First-principles data

DFT (PBE) gives Ge2IrNiPd2 (No. 115) (+1.6% axial strain in the [001] direction) a lattice constant a of 3.706 Å, a lattice constant c of 6.533 Å, a density of 11.27 g/cm³, a mean distance to the nearest neighbour of 2.467 Å, a shortest distance from Ge to its first shell of neighbours of 2.461 Å and a longest distance from Ge to its first shell of neighbours of 2.744 Å.
DFT (PBE) predicts that HfSi6Ta2 (No. 21) ((010) plane strained biaxially by +2.4%) has a lattice constant a of 4.985 Å, a lattice constant b of 8.309 Å, a lattice constant c of 6.838 Å, a density of 8.312 g/cm³, a mean distance to the nearest neighbour of 2.635 Å and a shortest distance from Si to its first shell of neighbours of 2.593 Å.
rev-vdW-DF2 predicts that BN (No. 42) (-1.2% axial strain in the [100] direction) has a lattice constant a of 2.482 Å, a lattice constant b of 6.569 Å, a lattice constant c of 4.356 Å, a density of 2.321 g/cm³, a mean distance to the nearest neighbour of 1.440 Å and a shortest distance from N to its first shell of neighbours of 1.440 Å. As measured, unstrained BN (phase not stated) has a density of 2.25 g/cm³ (ceramic, 0 to 5% porosity).
DFT (PBEsol) predicts that Ba3O9SnTi2 (No. 65) ((010) plane strained biaxially by -0.75%) has a lattice constant a of 5.650 Å, a lattice constant b of 17.16 Å, a lattice constant c of 4.008 Å, a density of 6.587 g/cm³, a mean distance to the nearest neighbour of 2.143 Å and a shortest distance from Ba to its first shell of neighbours of 2.775 Å.
DFT (PBE) predicts that GeN2OSi (No. 8) (-2% axial strain in the [100] direction) has a lattice constant a of 5.559 Å, a lattice constant b of 9.220 Å, a lattice constant c of 5.039 Å, a density of 3.723 g/cm³, a mean distance to the nearest neighbour of 1.720 Å and a shortest distance from O to its first shell of neighbours of 1.646 Å.
DFT (PBE) gives CO8Si2Sn (No. 5) (under 2 GPa) a lattice constant a of 6.415 Å, a lattice constant b of 6.405 Å, a lattice constant c of 7.059 Å, a density of 3.606 g/cm³, a mean distance to the nearest neighbour of 1.564 Å and a shortest distance from Si to its first shell of neighbours of 1.632 Å.
DFT (PBEsol) gives MgO8W2Zn (No. 3) (-1.2% axial strain in the [001] direction) a lattice constant a of 4.702 Å, a lattice constant b of 5.719 Å, a lattice constant c of 4.871 Å, a density of 7.420 g/cm³, a mean distance to the nearest neighbour of 1.878 Å and a shortest distance from Zn to its first shell of neighbours of 2.022 Å.
DFT (PBE) predicts that S3SnSr (No. 38) (under 1.5 GPa) has a lattice constant a of 5.233 Å, a lattice constant b of 7.486 Å, a lattice constant c of 6.342 Å, a density of 4.044 g/cm³, a mean distance to the nearest neighbour of 2.660 Å and a shortest distance from Sn to its first shell of neighbours of 2.539 Å.
DFT (PBEsol) gives hexagonal close-packed Lu a lattice constant a of 3.448 Å, a lattice constant c of 5.346 Å, a density of 10.55 g/cm³ and a mean distance to the nearest neighbour of 3.333 Å. Measurements on it find a = 3.503 Å and a density of 9.85 g/cm³ (hcp, 293 K).
DFT (PBE) predicts that CHfSiTa (No. 160) ((0001) plane strained biaxially by -1.2%) has a lattice constant a of 3.168 Å, a lattice constant c of 20.35 Å, a density of 11.25 g/cm³, a mean distance to the nearest neighbour of 2.347 Å, a shortest distance from C to its first shell of neighbours of 2.191 Å and a longest distance from C to its first shell of neighbours of 2.249 Å.
PBE+U gives NaNiO4Te (No. 74) a lattice constant a of 6.344 Å, a lattice constant b of 6.652 Å and a lattice constant c of 8.859 Å.
DFT (PBEsol) gives Al3GaN6Sc2 (No. 8) a lattice constant a of 11.66 Å, a lattice constant b of 3.254 Å, a lattice constant c of 7.646 Å, a density of 3.809 g/cm³, a mean distance to the nearest neighbour of 1.923 Å and a β of the conventional cell of 102.8 °.
DFT (PBEsol) gives O2Ti-II (No. 60) a lattice constant a of 4.541 Å, a lattice constant b of 5.498 Å, a lattice constant c of 4.886 Å, a density of 4.349 g/cm³, a mean distance to the nearest neighbour of 1.871 Å and a shortest distance from O to its first shell of neighbours of 1.871 Å. When it is measured, a = 4.531, b = 5.501, c = 4.906 Å (powder, on the paper's own axes) and the density is 4350 kg/m³ (α-PbO2 type, theoretical density from unit cell).
DFT (PBEsol) gives BaSrFeBiO6 (F-43m) (at 4 GPa) (remark: not the ground state) a lattice constant a of 8.104 Å, a density of 7.311 g/cm³ and a mean distance to the nearest neighbour of 2.091 Å.
DFT (PBEsol) predicts that Li4N2Sr (No. 141) ((001) plane strained biaxially by -0.5%) has a lattice constant a of 3.768 Å, a lattice constant c of 26.76 Å, a density of 2.507 g/cm³, a mean distance to the nearest neighbour of 2.052 Å, a shortest distance from Li to its first shell of neighbours of 1.887 Å and a longest distance from Li to its first shell of neighbours of 2.207 Å. Experimentally, unstrained Li4N2Sr (I41/amd) has a = 3.822, c = 27.042 Å.
PBE+U gives TlMnGe2O6 (C2/c) a lattice constant a of 11.28 Å, a lattice constant b of 9.331 Å, a lattice constant c of 5.472 Å and a β of the conventional cell of 106.7 °.
DFT (PBEsol) predicts that LaCeO3 (P3m1) (+0.8% biaxial strain in the (0001) plane) has a lattice constant a of 3.882 Å, a lattice constant c of 5.943 Å, a density of 7.000 g/cm³, a mean distance to the nearest neighbour of 2.383 Å, a shortest distance from La to its first shell of neighbours of 2.353 Å and a longest distance from La to its first shell of neighbours of 2.664 Å.
rev-vdW-DF2 gives Mo2SeTe7W2 (No. 156) ((0001) plane strained biaxially by -1%) a lattice constant a of 3.482 Å, a lattice constant c of 28.12 Å, a density of 8.616 g/cm³, a mean distance to the nearest neighbour of 2.704 Å, a shortest distance from W to its first shell of neighbours of 2.574 Å and a longest distance from W to its first shell of neighbours of 2.741 Å.
DFT (PBE) gives La3Sn4 (No. 63) (-2.25% axial strain in the [010] direction) a lattice constant a of 4.622 Å, a lattice constant b of 11.72 Å, a lattice constant c of 16.09 Å, a density of 6.790 g/cm³, a mean distance to the nearest neighbour of 3.139 Å and a shortest distance from La to its first shell of neighbours of 3.189 Å. In experiments on La3Sn4 (Cmcm), a = 4.514, b = 11.904, c = 15.838 Å (single crystal, single-crystal X-ray diffraction, on the paper's own axes).
DFT (PBE) predicts that Fe4SiY (No. 191) has a lattice constant a of 5.105 Å and a lattice constant c of 7.676 Å.
DFT (PBE) gives Ga5AlP4As2 (P3m1) a lattice constant a of 3.948 Å, a lattice constant c of 19.64 Å, a density of 4.068 g/cm³, a mean distance to the nearest neighbour of 2.375 Å, a shortest distance from Al to its first shell of neighbours of 2.421 Å and a longest distance from Al to its first shell of neighbours of 2.533 Å.
DFT (PBE) gives In4SiGe3O14 (R-3m) (-1% uniaxial strain along [1-100]) a lattice constant a of 6.910 Å, a lattice constant c of 16.85 Å, a density of 6.597 g/cm³, a mean distance to the nearest neighbour of 1.934 Å, a shortest distance from Ge to its first shell of neighbours of 1.899 Å and a longest distance from Ge to its first shell of neighbours of 1.929 Å.
PBE+D3(BJ) gives MoSSe3Ta (No. 156) a lattice constant a of 3.322 Å, a lattice constant c of 12.49 Å, a density of 7.591 g/cm³, a mean distance to the nearest neighbour of 2.518 Å, a shortest distance from Ta to its first shell of neighbours of 2.457 Å and a longest distance from Ta to its first shell of neighbours of 2.588 Å.
PBE+U gives Li2Mn3O8Sn (No. 9) a lattice constant a of 5.819 Å, a lattice constant b of 10.63 Å, a lattice constant c of 9.771 Å and a β of the conventional cell of 90.10 °.
DFT (PBEsol) gives Hf8CN3 (C222) (at 4 GPa) a lattice constant a of 6.254 Å, a lattice constant b of 9.267 Å, a lattice constant c of 6.257 Å, a density of 13.57 g/cm³, a mean distance to the nearest neighbour of 2.194 Å and a mean distance from the Hf site to its 3 nearest neighbours of 2.208 Å.
PBE+U gives Al12CuGd2 (No. 125) a lattice constant a of 6.028 Å and a lattice constant c of 15.93 Å.
DFT-LDA gives C6Si5Sn (No. 156) a lattice constant a of 3.143 Å, a lattice constant c of 15.52 Å, a density of 4.142 g/cm³, a mean distance to the nearest neighbour of 1.890 Å, a shortest distance from Si to its first shell of neighbours of 1.841 Å and a longest distance from Si to its first shell of neighbours of 1.918 Å.
rev-vdW-DF2 predicts that NbS4W (No. 187) ((0001) plane strained biaxially by -1.6%) has a lattice constant a of 3.192 Å, a lattice constant c of 12.29 Å, a density of 6.204 g/cm³, a mean distance to the nearest neighbour of 2.434 Å, a shortest distance from W to its first shell of neighbours of 2.419 Å and a longest distance from W to its first shell of neighbours of 2.419 Å.
DFT (PBEsol) gives LiNbO3-type O3SnZn (No. 161) (-2% axial strain in the [11-20] direction) a lattice constant a of 5.290 Å, a lattice constant c of 14.12 Å, a density of 6.855 g/cm³, a mean distance to the nearest neighbour of 2.000 Å, a shortest distance from Sn to its first shell of neighbours of 2.035 Å and a longest distance from Sn to its first shell of neighbours of 2.124 Å. In the lab, unstrained O3SnZn (R3c) shows a = 5.262, c = 14.003 Å (powder).
DFT (PBE) predicts that CHf (No. 186) has a lattice constant a of 3.666 Å, a lattice constant c of 10.81 Å, a density of 10.06 g/cm³, a mean distance to the nearest neighbour of 2.159 Å and a shortest distance from Hf to another atom of 2.137 Å. In the lab, CHf (cubic, Fm-3m) shows a density of 12.7 g/cm³.
DFT (PBE) predicts that GeO8Sn3 (No. 65) has a lattice constant a of 6.692 Å, a lattice constant b of 6.722 Å, a lattice constant c of 6.321 Å, a density of 6.503 g/cm³, a mean distance to the nearest neighbour of 1.995 Å and a shortest distance from Sn to its first shell of neighbours of 2.059 Å.
DFT (PBEsol) gives GeMoSi3W (No. 8) (+4.5% axial strain in the [100] direction) a lattice constant a of 8.929 Å, a lattice constant b of 3.197 Å, a lattice constant c of 6.459 Å, a density of 8.555 g/cm³, a mean distance to the nearest neighbour of 2.602 Å and a shortest distance from Ge to its first shell of neighbours of 2.647 Å.